{"compound": "rutile SnO2", "system": "+2.4% (110) biaxial strain", "method": "DFT (PBEsol)", "volume per atom [Å3/atom]": 12.7, "experiment": "unstrained SnO2 (P42/mnm): volume 11.91 Å³/atom (diffraction)"}